At the PET-MAD-S 1.6 (machine-learned potential) level, RuPt (space group P-6m2, no. 187) (at 8 GPa) shows a mean atomic volume of 14.0 Å³/atom. At the vdW-DF-C09 level, CuBiO2 (space group Immm) shows a mean atomic volume of 16.4 Å³/atom. Measurements on unstrained Ni2In3 (P-3m1) find a volume of 17.65 Å³/atom (diffraction). According to PBEsol, Ni2In3 (space group P-3m1, no. 164) ((11-20)-plane biaxial strain: +0.5%) has a mean atomic volume of 17.3 Å³/atom. At the optB88-vdW level, SnSi7 (space group P-43m) (+1% biaxial strain in the (001) plane) shows a mean atomic volume of 22.4 Å³/atom.